## Tl2InSbS4 in I-42m
PW91 results
theoretical band gap: 0.9 eV

## Li2PbNP in P4/mmm
RPBE results
theoretical band gap: 0.0 eV

## Ca2ZnN2 in I4/mmm
GGA-PBE results
theoretical band gap: 0.7 eV
experiment: band gap 1.6 eV (crystalline Ca2ZnN2, powder)

## Ce3ZrO8 in C2/m, +1.5% biaxial strain in the (100) plane
HSE results
theoretical band gap: 3.6 eV

## WC-type NbN in P-6m2, +0.75% biaxial strain in the (11-20) plane
r²SCAN results
theoretical band gap: 0.0 eV
experiment: unstrained NbN (δ, cubic, Fm-3m): band gap 0 eV (a metal, no gap)

## Ga3AlAsP2Sb in Amm2
r²SCAN results
theoretical band gap: 0.8 eV

## intermetallic Ti2CoCu in P4/mmm
r²SCAN results
theoretical band gap: 0.0 eV

## ordered W0.6Mo0.4 in Fmmm, (100) in-plane biaxial strain of -3.6%
DFT-LDA results
theoretical band gap: 0.0 eV

## WMoS2Se2 in Cm, +3.6% [001] uniaxial strain, lateral dimensions fixed
GFN1-xTB (tight binding) results
remark: doubtful: it relaxed to a cell whose proportions differ from the given one's by over 8%
theoretical band gap: 1.0 eV
experiment: WMoS2Se2 (alloy, P63/mmc): optical gap 1.74 eV (nanostructure, UV-Vis absorbance)

## iridium silicide IrSi2 in Fm-3m, uniaxial [001] strain of -1.2%
optB88-vdW results
theoretical band gap: 0.0 eV

## AlB5N6 in Amm2, P = 8 GPa
rev-vdW-DF2 results
theoretical band gap: 1.5 eV

## ScAl3O6 in R3, +3.6% uniaxial strain along [0001], other dimensions held
HSE03 results
theoretical band gap: 6.9 eV

## ordered InP0.5As0.5 in P3m1
TPSS results
remark: doubtful: the gap is so narrow that the bands may be crossed or inverted
theoretical band gap: 0.1 eV

## scandium gallium nitride Sc5GaN6 in C2/m, fixed Sc5InN6 cell
r²SCAN results
theoretical band gap: 0.7 eV

## cubic PbTiO3
GGA-PBEsol results
theoretical band gap: 1.6 eV

## CaAl2ZrO6 in R32, at 4.5 GPa
HSE06@PBE results
theoretical band gap: 5.7 eV

## intermetallic Sc3Ru2 in P6_3/m
GGA-PBE results
theoretical band gap: 0.0 eV

## potassium magnesium antimonide KMgSb in P4/nmm
GGA-PBE results
theoretical band gap: 1.3 eV

## indium oxide In2O3 in P6/mmm
r2SCAN+rVV10 results
theoretical band gap: 0.8 eV
experiment: In2O3 (bixbyite, Ia-3): band gap 2.9 eV

## scandium aluminum oxide ScAlO3 in C2/m, (001) plane strained biaxially by +1.6%, remaining dimensions unchanged
r²SCAN results
theoretical band gap: 4.8 eV

## Si4C3Ge in Amm2, uniaxial [010] strain of +2.4%
optB88-vdW results
theoretical band gap: 0.0 eV

## Pb2HfTiO6 in R3m
HSE03 results
theoretical band gap: 3.8 eV

## Hf3GeO8 in Cmmm
HSE results
theoretical band gap: 4.2 eV

## Bi2CS in Cm
GGA-PBE results
theoretical band gap: 0.0 eV

## MgGeN2 in P3m1
DFT-LDA results
theoretical band gap: 0.4 eV
experiment: MgGeN2 (Pna21): band gap 4.28 eV (film, optical transmittance)

## cubic perovskite CaSnO3 in Pm-3m
DFT-LDA results
theoretical band gap: 1.2 eV
experiment: CaSnO3 (perovskite, Pnma): optical gap 4.44 eV

## strontium tin sulfide SrSnS2 in P2_1/c
r²SCAN results
theoretical band gap: 1.3 eV

## Si2CO6 in C2
PBE0@PBE results
theoretical band gap: 9.2 eV

## vanadium tantalum oxide VTaO4 in I-4m2, (110) in-plane biaxial strain of -3%
GGA-PBEsol results
theoretical band gap: 0.0 eV

## tungsten oxide WO2 in R3m
rev-vdW-DF2 results
theoretical band gap: 1.0 eV

## cadmium selenide CdSe in F-43m, fixed CdS cell
GW (G₀W₀@PBEsol) results
theoretical band gap: 1.6 eV
experiment: unstrained CdSe (zincblende, F-43m): band gap 1.7 eV (300 K)

## SrGeSb in R3
GGA-PBEsol results
theoretical band gap: 0.0 eV